First-principles data

At the r2SCAN level, chromium monohydride [P63/mmc, #194] shows a B_0 of 84 GPa. When CrH (P63/mmc) is measured, the bulk modulus is 248 GPa (298 K, DAC XRD compression). At the r2SCAN level, Li3Pb intermetallic [Fm-3m, #225] shows a B_0 of 27 GPa. According to r2SCAN, Sr2Ti2Sb2OF2 [I4/mmm] has a B_0 of 69 GPa. At the r2SCAN+rVV10 level, K2V4O11 (potassium vanadium oxide) [C2/m, #12] shows a B_0 of 64 GPa. According to r2SCAN, thallium gallium telluride [I4/mcm, #140] has a B_0 of 25 GPa. According to r2SCAN, TiCuSi2 (titanium copper silicide) [P4/nmm, #129] has a B_0 of 140 GPa. At the r2SCAN+rVV10 level, IrPt2Zn5 [Pnma] shows a B_0 of 176 GPa. At the PBE level, TiIrGa intermetallic [P63/mmc, #194] shows a B_0 of 183 GPa. At the r2SCAN level, sodium indate [R-3m, #166] shows a B_0 of 105 GPa. At the r2SCAN level, Li2Mg5Ni3O10 (lithium magnesium nickel oxide) [P-1, #2] shows a B_0 of 160 GPa. At the r2SCAN level, cubic ReO3 [Pm-3m] shows a B_0 of 266 GPa. As measured, ReO3 (Pm-3m) has a bulk modulus of 200 GPa (isothermal, linear PV fit). At the r2SCAN+rVV10 level, CsAlSiO4 [P63, #173] shows a B_0 of 74 GPa. In experiments on CsAlSiO4 (Pna21), the bulk modulus is 42 GPa (293 K, synchrotron powder diffraction to 10 GPa). According to r2SCAN, SrTa2Nb2O6 (strontium tantalum niobium oxide) [P4/mmm, #123] has a B_0 of 218 GPa. According to r2SCAN, Eu2TiWO6 (europium titanium tungsten oxide) [Fm-3m, #225] has a B_0 of 199 GPa. According to r2SCAN, BiPd6Te3 (bismuth palladium telluride) [C2/m, #12] has a B_0 of 112 GPa. At the r2SCAN level, chromium monogermanide [Pnma, #62] (spin polarisation off) shows a B_0 of 171 GPa. According to r2SCAN+rVV10, K2P2S6 [Immm] has a B_0 of 17 GPa. At the r2SCAN level, NiZrS2 [P3m1] shows a B_0 of 122 GPa. According to r2SCAN, VMn2Sb3 [R-3c] has a B_0 of 59 GPa. According to r2SCAN, K4Cd2SnAs4 [I-42m] has a B_0 of 25 GPa. At the PBE level, γ-titanium monohydride [P42/mmc, #131] shows a B_0 of 128 GPa. At the r2SCAN level, LiPt6Be intermetallic [R-3, #148] shows a B_0 of 191 GPa. According to r2SCAN, ordered Na0.25Li0.75F [R-3m, #166] has a B_0 of 70 GPa. At the r2SCAN+U level, Al3CrO6 (aluminum chromium oxide) [R3, #146] shows a B_0 of 250 GPa. According to r2SCAN+rVV10, KBiCu2O4 [P4/mmm] has a B_0 of 99 GPa. At the PBE level, BaMgGe (barium magnesium germanide) [P4/nmm, #129] shows a B_0 of 32 GPa. According to r2SCAN+rVV10, Hg3Au2S4 (mercury gold sulfide) [I222, #23] has a B_0 of 38 GPa. According to r2SCAN, LaRhIn intermetallic [P-62m, #189] has a B_0 of 91 GPa. According to r2SCAN, Ta5Sb4 (tantalum antimonide) [I4/m, #87] has a B_0 of 112 GPa. At the r2SCAN level, PdVS2 (palladium vanadium sulfide) [P63/mmc, #194] shows a B_0 of 118 GPa. According to r2SCAN, RuGa2 intermetallic [Fddd, #70] has a B_0 of 180 GPa. At the r2SCAN level, ZrTlB (zirconium thallium boride) [P-6m2, #187] shows a B_0 of 114 GPa.